monoclinic Al<sub>4</sub>SnSrTe<sub>8</sub> in C2, #5 by PBE0 => cell volume per atom 32.8 A^3/atom
monoclinic NbO<sub>5</sub>Sb in P2<sub>1</sub>/c, #14 by HSE06 => cell volume per atom 11.8 A^3/atom
orthorhombic As<sub>3</sub>GaIn<sub>2</sub>Mg<sub>3</sub>Se<sub>3</sub> in Pmm2, #25 by HSE06 => cell volume per atom 26.6 A^3/atom
alpha-O<sub>8</sub>P<sub>2</sub>Zn<sub>3</sub> in C2/c, #15 by PBEsol => cell volume per atom 13.1 A^3/atom [experimental value: volume = 12.80 Å³/atom (diffraction)]
CdZnS2 in R3m by rev-vdW-DF2 => cell volume per atom 22.5 A^3/atom
Ni2Pd5 in I4/mmm by r2SCAN => cell volume per atom 13.8 A^3/atom
tetragonal AgAlHg<sub>2</sub>Te<sub>4</sub> in I-42m, #121 by r2SCAN+rVV10 => cell volume per atom 32.5 A^3/atom
orthorhombic Hg<sub>2</sub>LaNaO<sub>12</sub>Ti<sub>4</sub> in Imm2, #44, nonmagnetic calculation by r2SCANh => cell volume per atom 11.3 A^3/atom
orthorhombic AlBMg<sub>2</sub>O<sub>5</sub> in Pbam, #55 by r2SCAN => cell volume per atom 8.9 A^3/atom
CaCoGe in P4/nmm by r2SCAN => cell volume per atom 19.1 A^3/atom
tetragonal As<sub>3</sub>Ba<sub>2</sub>Ca<sub>2</sub>F<sub>5</sub>Zn<sub>3</sub> in P4/nmm, #129 by r2SCAN => cell volume per atom 18.7 A^3/atom
monoclinic BrCuSeTe in P2<sub>1</sub>/c, #14 by r2SCAN+rVV10 => cell volume per atom 26.6 A^3/atom